DFT results

When LaPdGaN (#129) is calculated with DFT-PBEsol, the density of states within about 0.2 eV of the Fermi energy is 0.320 states/eV per atom, the G_Hill is 50.80 GPa, the Young's modulus (Voigt–Reuss–Hill average) is 134.2 GPa, the elastic stiffness constant C11 is 154.9 GPa, the elastic stiffness constant C12 is 111.0 GPa and the elastic stiffness constant C13 is 93.49 GPa.
When MgHg₃RhNi (#12) (pressure: 4 GPa) is calculated with hybrid DFT (HSE06), the mean atomic volume is 19.2 A^3/atom.
When InGa2AlAs4 (Pmm2) is calculated with r2SCANh, the calculated direct gap Eg,dir is 1.361 eV.
We ran DFT-PBEsol on Mn5Sn (Cmmm) (on the lattice of Mn5Ge) and found that its density of states within about 0.2 eV of the Fermi energy is 0.983 states/eV per atom, its spin polarization near EF is 6.17 % and its highest spin magnetic moment among all atomic sites is 2.538 μ_B.
We ran DFT (r2SCAN) on MgZrGa₂ (#123) and found that its mean atomic volume is 17.8 A^3/atom.
When CdP2 (P43212) is measured, the volume is 23.04 Å³/atom (diffraction). We ran DFT (LDA) on tetragonal CdP₂ and found that its mean atomic volume is 22.3 A^3/atom.
We ran DFT-PBEsol on Na₃AgLi₂Sb₂ (#156) and found that its G_Hill is 15.99 GPa, its Young's modulus (Voigt–Reuss–Hill average) is 40.44 GPa, its maximum zone-centre vibrational frequency of the computational cell is 346.4 cm⁻¹, its polycrystalline Poisson's ratio ν (Hill average) is 0.265, its polycrystalline longitudinal sound velocity is 3.595 km s⁻¹ and its polycrystalline transverse sound velocity is 2.033 km s⁻¹.
When TaMoSi (#46) is calculated with DFT-PBEsol, the ΔHf is -0.49 eV/atom.
When Y₄Te₃Se₂S₂ (#5) is calculated with DFT-PBEsol, the effective mass of electrons is 0.39 mₑ.
When AlSiP (#156) (uniaxial strain ∥ [0001]: -1.5%) is calculated with DD-PBE0, the calculated direct gap Eg,dir is 2.384 eV.
When Li₃AgCl₄ (#121) is calculated with DFT (r2SCAN), the effective mass of electrons is 0.49 mₑ.
When Mn2IrB2 (Cmmm) is calculated with hybrid DFT (HSE06), the magnetization M is 1.55 Bohr magnetons per atom.
When SrPdH₄ (#71) is calculated with vdW-DF2, the hole effective mass (harmonic mean over directions) is 0.840 mₑ, the G_Hill is 10.86 GPa, the Young's modulus (Voigt–Reuss–Hill average) is 29.63 GPa, the polycrystalline Poisson's ratio ν (Hill average) is 0.364 and the polycrystalline longitudinal sound velocity is 3.500 km s⁻¹.
When CoNi₂Cu₃Sn₆ (#148) is calculated with HISS, the calculated E_gap is 0.00 eV.
When NaGdSe₂ (#166) ((0001) biaxial strain, ε = -0.8%) is calculated with BLYP+U, the highest spin magnetic moment among all atomic sites is 6.865 μ_B.
We ran PET-OMat-S (machine-learned potential) on Ba₂ScO₃F (#129) and found that its mean atomic volume is 17.4 A^3/atom.